crystal; symmetry; system; functional; volume [Å³ per atom]; measured
orthorhombic Co2NiPt2CuAl6; Pmm2, #25; +0.8% strain applied along the [001] axis; DFT-PBEsol; 13; -
AuAgBr2; R3m; -; MACE-MPA-0 (machine-learned potential); 31; -
trigonal ZrSi3O8; P3, #143; -; SevenNet-l3i5 (machine-learned potential); 19; -
tetragonal YSc2As3; P4/mmm, #123; -; DFT (LDA); 21; -
hexagonal ordered Sc0.5Al0.5N; P-6m2, #187; -; DFT (LDA); 11; -
tetragonal ordered Ge2.5Si0.5N4; I-4, #82; -; MACE-MPA-0 (machine-learned potential); 11; -
cubic Na; Im-3m, #229; -; rev-vdW-DF2; 37; volume = 39.49 Å³/atom (293 K, diffraction)
cubic K2TaCl6; Fm-3m, #225; -; PET-OMat-S (machine-learned potential); 29; volume = 27.72 Å³/atom (293 K, diffraction)
hcp Nb; -; -; RPBE; 19; Nb (Im-3m): volume = 18.07 Å³/atom (diffraction)
Mg2ZnO3; P-3m1; +0.5% biaxial strain in the (11-20) plane; optB88-vdW; 10; -
monoclinic Ba2SrTi3O9; Cm, #8; under biaxial strain of +1.5% in the (001) plane; SevenNet-l3i5 (machine-learned potential); 13; -
trigonal Bi5SbTe6; P3m1, #156; under biaxial strain of +1.5% in the (0001) plane; PBE+D3(BJ); 34; -